We ran PBE+U on CoRb2CsF6 (P-1, No. 2) and found that its ΔH_f is -2.74 eV/atom. We ran MS2 on InAuO (Cmme) (remark: doubtful: it includes the strain energy of another functional's geometry) and found that its ΔH_f is -0.26 eV/atom. When a sheet of GeBi2STe3 (+4.5% uniaxial strain in its plane, at right angles to a shortest lattice vector) is calculated with DFT-HSE06 (remark: doubtful: the step to a band edge, which was taken from another method's bands, may not hold here), the ionisation energy is 5.61 eV. When Cu4PtPdCo2 (P4mm, No. 99) (-0.75% equibiaxial strain in (001)) is calculated with DFT-PBE, the cell parameter a is 2.663 Å, the unit-cell parameter c is 14.29 Å, the density is 11.04 g/cm3, the mean distance to the closest neighbouring atom is 2.559 Å, the min. Pt–1NN distance is 2.605 Å and the maximum first-shell bond length around platinum is 2.695 Å. When Sn2NiCuAg4 (Pmm2, No. 25) is calculated with MACE-MPA-0 (machine-learned potential), the average volume per atom is 17.5 Å³/atom. We ran PET-OMat-S (machine-learned potential) on Si5C4Ge (R3m, No. 160) and found that its elastic stiffness coefficient c11 is 318.5 GPa, its elastic stiffness coefficient c12 is 87.75 GPa, its elastic stiffness coefficient c13 is 15.96 GPa, its elastic stiffness coefficient c33 is 123.9 GPa and its elastic stiffness coefficient c44 is -63.43 GPa. When rutile germanium oxide (P4_2/mnm, No. 136) is calculated with DFT-r2SCAN (remark: without LO-TO splitting), the highest Γ-point phonon frequency is 855 1/cm. When it is measured, the highest zone-centre phonon is 873 cm⁻¹ (rutile-type, 300 K, micro-Raman spectroscopy). We ran DFT-PBE on SiGe (R-3m) and found that its elastic stiffness coefficient c33 is 162.6 GPa and its elastic stiffness coefficient c44 is 50.23 GPa.